AgCu5 (R32) was studied in r²SCAN+SOC, where its E_f equals 0.09 eV/atom. PbZn4Se2Te3 (R3m) was studied in HSE06 hybrid DFT (remark: without LO-TO splitting), where its highest phonon wavenumber at q = 0 (without LO–TO splitting) equals 216 cm-1. Within mBEEF, AuCu2Sn (I-4m2) (remark: doubtful) is found to have a ⟨vF⟩ of 9.451 10⁵ m/s. Within r2SCAN meta-GGA, Sr3GeO5 (P-43m) is found to have a calculated lowest direct band-gap energy E_dir of 2.879 eV. ZnGa6SiN8 (P-42m) was studied in HSE06 hybrid DFT, where its calculated bandgap equals 3.06 eV. Na2H2Cl3F (Pm) was studied in r2SCAN meta-GGA (remark: doubtful), where its hole effective mass (harmonic mean over directions) equals 2.511 m_0. Within DFT (PBEsol), ZrIr2In (Fm-3m) is found to have an E_f of -0.53 eV/atom. Within DFT (PBEsol), CsCoS2 (Immm) (-2.4% uniaxial strain along [001]) is found to have a frequency of the lowest Γ-point optical mode (negative values denote imaginary frequencies) of 29.70 cm-1. Within DFT (PBEsol), SrCa2MgO4 (Cmmm) is found to have an atomic volume of 13.3 Å³ per atom. HfPd3 (Pm-3m) was studied in vdW-DF-cx, where its mean density of states in a window of roughly ±0.4 eV centred on EF equals 0.579 states/eV per atom. MgGa2Se4 (P-42m) was studied in PET-OMat-S (machine-learned potential) (remark: without LO-TO splitting), where its highest phonon wavenumber at q = 0 (without LO–TO splitting) equals 284 cm-1. NbPd2 (Immm) (at 2 GPa) was studied in TM, where its mean density of states in a window of roughly ±0.2 eV centred on EF equals 0.611 states/eV per atom and its ⟨vF⟩ equals 5.551 10⁵ m/s. Within r2SCAN meta-GGA, GaB2AlN3As (Pm) (remark: doubtful: the cell and its end members may not have kept one structure) is found to have a mixing energy relative to Ga3AlN3As and B3AlN3As in the Pm structure of 112.6 meV/atom. PbBe4SSe4 (I-4m2) (on the lattice of CdBe4SSe4) was studied in HSE06 hybrid DFT, where its calculated bandgap equals 0.92 eV. MgLaAu2Zn2 (P-3m1) was studied in SevenNet-0 (machine-learned potential), where its bulk elastic modulus equals 70 GPa. CuGeAs2 (I-42d) was studied in r2SCAN meta-GGA, where its E_f equals -0.03 eV/atom. LaAuInGa2 (Imm2) was studied in PET-OMAD-S (machine-learned potential), where its E_f equals -0.60 eV/atom. Within DFT (PBEsol), LaSCl (Pnma) is found to have a calculated lowest direct band-gap energy E_dir of 1.565 eV. Within DFT (PBEsol), HfSnO (P3m1) (remark: without LO-TO splitting) is found to have a highest phonon wavenumber at q = 0 (without LO–TO splitting) of 401 cm-1. 1T-TaSe2 (P-3m1) was studied in HSE06+D3(BJ), where its calculated bandgap equals 0.00 eV. As measured, TaSe2 (P63/mmc) has a band gap of 0 eV (a metal, no gap). Within DFT (PBEsol), NaCeS2 (R-3m) is found to have a calculated density of 3.988 g/cm^3, an average distance from each atom to its closest neighbor of 2.840 angstrom, a lattice parameter a of 4.078 angstrom, a cell length c of 19.71 angstrom and a mean distance between the sulfur site and the 6 closest atoms of 2.872 angstrom. Rb3K3OSe2 (Fmm2) was studied in DFT (PBEsol) (remark: without LO-TO splitting), where its highest phonon wavenumber at q = 0 (without LO–TO splitting) equals 344 cm-1. Rb2NaRhF6 (Fm-3m) was studied in B1WC, where its frequency of the lowest Γ-point optical mode (negative values denote imaginary frequencies) equals 67.79 cm-1. Ga7N2P2As3 (R3m) (-0.75% biaxial strain in the (0001) plane) was studied in GFN1-xTB (tight binding), where its strain energy per atom equals 1.069 meV/atom and its average of the two in-plane principal stresses (tension taken as positive) equals -1.125 GPa. Within DFT (PBEsol), LaY3In4O12 (Pm) is found to have an E_f of -2.59 eV/atom. Mg3HgO4 (Cmmm) was studied in r2SCAN meta-GGA, where its atomic volume equals 10.7 Å³ per atom. Within PET-OMAD-S+D3(BJ) (machine-learned potential), MgCd5S6 (P3m1) is found to have a directionally averaged lattice thermal conductivity κL at 300 K of 6.926 W/mK, an in-plane (⊥ c) lattice thermal conductivity at 300 K of 7.622 W/mK, a κL along the c axis at 300 K of 5.537 W/mK and an average lattice thermal conductivity of the isotopically pure crystal at 300 K of 7.165 W/mK. SnSiO4 (I41/a) was studied in r2SCAN meta-GGA, where its calculated density equals 5.990 g/cm^3, its average distance from each atom to its closest neighbor equals 1.723 angstrom, its lattice parameter a equals 4.661 angstrom, its cell length c equals 10.76 angstrom and its mean distance between the tin site and the 8 closest atoms equals 2.200 angstrom. InGaAlP2As (Cm) was studied in DFT-LDA, where its E_f equals -0.38 eV/atom. ZnCd2HgSe4 (Cm) was studied in GAM, where its E_f equals -0.40 eV/atom. Within r2SCAN meta-GGA, Sn4Zn2S3Se3 (P3m1) (on the lattice of Hg4Zn2S3Se3) (remark: doubtful: the gap is so narrow that the bands may be crossed or inverted) is found to have a calculated lowest direct band-gap energy E_dir of 0.193 eV. Within DFT (PBEsol), LaPt2Al2 (P4/mmm) is found to have a basal-plane resistivity scaling figure of merit (ρ0λ) of 7.619 10⁻¹⁶ Ω m², a product of resistivity and electron mean free path along the c direction of 21.46 10⁻¹⁶ Ω m², a ν (Hill average) of 0.356, an aggregate compressional wave velocity VP of 4.294 km/s, a S-wave velocity of the polycrystalline material of 2.033 km/s and a Debye temperature from elastic constants of 253.4 K.